Calculated properties

HfHgO3 (R-3c), compare: mixture by DFT (LDA) → V0 (LDA) 12.57 Å^3/atom, LDA-calculated formation enthalpy ΔHf at 0 K -2.438 eV per atom
LiFeTiO4 (Cm) by r2SCAN+U → ρ_calc 3.95 g/cm³, E_compound − E_competing phases 96 meV per atom
Mg3Cs4F10 (I4/mmm) by DFT-HSE06 → theoretical smallest direct band-gap energy Eg,dir 8.74 eV
Ta2TlO4F3 (I4/mcm) by r2SCAN+rVV10 → formation enthalpy -2.96 eV per atom
AuLaTe (Pnma) by DFT-r2SCAN → ρ_calc 8.74 g/cm³, cohesion energy 4.53 eV per atom
FeKCl3 (Pnma) by DFT-PBE → maximum local magnetic moment 3.39 μB, spontaneous magnetization 0.00 T, energy change from FM to the most stable non-FM ordering -6 meV per magnetic atom; vs expt.: ordered moment = 4.1 μB (for Fe, 4.2 K, neutron powder diffraction)
Sn3Se4 (Pbam) by DFT-PBE → ρ_calc 5.28 g/cm³, cohesion energy 3.24 eV per atom, N(EF) 0.13 per eV per atom
EuSiB2O6 (P1) by DFT-r2SCAN (remark: the magnetic order is undecided) → net magnetic moment μ 0.70 μB per atom
Li2I2O8 (P1) by DFT-r2SCAN (remark: the magnetic order is undecided) → maximum local magnetic moment 0.57 μB, spontaneous magnetization 0.13 T, energy change from FM to the most stable non-FM ordering 0.0 meV per magnetic atom
Zn2(OH)4·3H2O (C2) by DFT-r2SCAN → ρ_calc 2.75 g/cm³, E_compound − E_competing phases 40 meV per atom, cohesion energy 3.56 eV per atom
LiTlHgSe2 (P42/mmc) by r2SCAN+rVV10 → ρ_calc 7.61 g/cm³, cohesion energy 2.66 eV per atom
MnAs2O7 (P-1) by r2SCAN+U → theoretical smallest direct band-gap energy Eg,dir 2.33 eV
HgBaTl2I6 (P21/m) by r2SCAN+rVV10 → formation enthalpy -0.99 eV per atom
Al3Ca3Sr2 (I4cm) by DFT-r2SCAN → V/N 34.0 Å^3/atom
full-Heusler SnMnNi2 by DFT-r2SCAN → shear modulus 46 GPa, elastic modulus 126 GPa
TaMn4S8 (C2/m) by DFT-r2SCAN → V/N 19.4 Å^3/atom